First-principles data

TiOF (R-3m), +0.5% biaxial strain in the (0001) plane by PET-OMat-S (machine-learned potential) -> volume 10 Å³/atom
NaCaAsO4 (Pnma, #62), +4.5% biaxial strain parallel to (001) by PBE -> lattice constant a 12.13 Å, lattice constant b 7.030 Å, lattice constant c 5.139 Å, density 3.062 g/cm³, mean distance to the nearest neighbour 1.923 Å, shortest distance from O to its first shell of neighbours 1.704 Å; vs expt.: NaCaAsO4 (Pnma): a = 11.486, b = 6.662, c = 5.241 Å (173 K, diffraction, on the paper's own axes)
GaAlP2 (R3m), on the lattice of GaAlAs2 by PBE -> shear modulus (Hill average) 42.84 GPa, Young's modulus (Hill average) 96.56 GPa, elastic constant C11 105.2 GPa, elastic constant C12 15.20 GPa, elastic constant C13 9.25 GPa
Al2Ga2NP3 (R3m), at 6 GPa by PBEsol -> change in volume -5.532 %
titanium tantalum silicide (TiTa2Si6) (C222, #21), under uniaxial strain of +1.6% in the [100] direction by PET-MAD-S 1.6 (machine-learned potential) -> volume 14 Å³/atom
BiSbCl3I3 (P3, #143) by r²SCAN+D3(BJ) (remark: doubtful: it includes the strain energy of another functional's geometry) -> formation energy -0.9 eV/atom
bismuth tantalum selenide (BiTaSe4) (C2/c, #15) by PBE -> volume 33 Å³/atom
tungsten molybdenum oxide (W2MoO9) (Cmmm, #65), +3% strain along [001], no Poisson relaxation by PBE -> computed smallest direct gap 0.441 eV
β-LiAl (Fd-3m, #227) by PBE+D3(BJ) -> volume 15 Å³/atom
tin selenide (SnSe) (Fm-3m, #225), at the lattice parameters of PbSe by PBE -> shear modulus (Hill average) 25.05 GPa, Young's modulus (Hill average) 60.49 GPa, elastic constant C11 85.73 GPa, elastic constant C12 8.83 GPa, elastic constant C44 18.67 GPa, Poisson's ratio (Hill average) 0.207; vs expt.: unstrained SnSe (Pnma): shear modulus 9.7 GPa (ultrasonic pulse echo), Poisson's ratio 0.37 (ultrasonic pulse echo); unstrained SnSe (α, Pnma): Young's modulus 39 GPa
manganese tin nitride (Mn3SnN) (R-3m, #166), +0.8% biaxial strain parallel to (0001) by PBE -> volume 13 Å³/atom
orthorhombic SiSe2, +1% biaxial strain parallel to (100) by SevenNet-0+D3(BJ) (machine-learned potential) (remark: doubtful: it relaxed to a cell whose proportions differ from the given one's by over 8%) -> volume 27 Å³/atom; vs expt.: unstrained SiSe2 (Ibam): volume 28.28 Å³/atom (diffraction)
ordered Hf0.75Zr0.25O2 (P1, #1), +4.5% [010]/[001] shear strain by HSE06@PBE -> computed band gap 5.8 eV
RhBi2 (P21/c), -3% biaxial strain in the (001) plane by r2SCAN -> lattice constant a 6.746 Å, lattice constant b 6.660 Å, lattice constant c 7.099 Å, density 12.01 g/cm³, mean distance to the nearest neighbour 2.680 Å, shortest distance from Rh to its first shell of neighbours 2.671 Å; vs expt.: RhBi2 (P21/c): a = 6.921, b = 6.795, c = 6.961 Å (on the paper's own axes); unstrained RhBi2 (α, P21/c): density 11.94 g/cm³ (X-ray)
ZnPb4Se4S4 (R3m) by PET-OMAD-S (machine-learned potential) -> bulk modulus 33 GPa
ScNbC2 (R-3m), -1% biaxial strain in the (0001) plane by MACE-MPA-0 (machine-learned potential) -> volume 12 Å³/atom
2H-Si, +1.2% biaxial strain parallel to (0001) by r2SCAN -> volume 21 Å³/atom; vs expt.: unstrained Si (Fd-3m): volume 20.02 Å³/atom (diffraction)
Mg2PbSbBr3 (P4/mmm, #123), under 2 GPa by LDA -> change in volume -4.359 %
tetragonal HfO2 by PET-OMat-S (machine-learned potential) -> volume 11 Å³/atom; vs expt.: HfO2 (P21/c): volume 11.53 Å³/atom (diffraction)
Ni-Mo compound Ni2Mo (P63/mmc, #194) by PBE (remark: doubtful) -> density 9.620 g/cm³
MgCu2-type ZrZn2 by r2SCAN -> density of states within about 0.2 eV of the Fermi level 1.242 states/eV per atom, melting point 1375 K; vs expt.: melting point 1453 K (quoted from phase-diagram compilations)
ZrSi2N4 (Pm, #6), -3.6% strain along [010], no Poisson relaxation by LDA -> computed smallest direct gap 1.887 eV
tantalum chromium nitride (TaCr5N6) (P-6m2, #187), +1.5% biaxial strain parallel to (0001) by MACE-MPA-0 (machine-learned potential) -> volume 9 Å³/atom
LiSbTe2 (R-3m, #166) by GW (G0W0@PBE) -> computed band gap 1.1 eV